Simulation summary

| compound | space group | case | experiment | theory | result |
|---|---|---|---|---|---|
| Li3BN2 | P42/mnm | - | volume 9.45 Å³/atom (diffraction) | the RPA on the volume (on r2SCAN's orbitals) | equilibrium volume V$_0$ within the random phase approximation (RPA) 9.24 Å³ per atom |
| LuCo3B2 | P6/mmm | - | band gap 0 eV (a metal, no gap) | r²SCAN | calculated band-gap energy 0.0 eV |
| K$_2$N$_2$Si | I-42d | (110) surface plane | - | r²SCAN | surface energy σ 0.7 J m⁻² |
| Sc3S2 | R-3m | - | - | r²SCAN | ΔH$_f$ -1.6 eV per atom |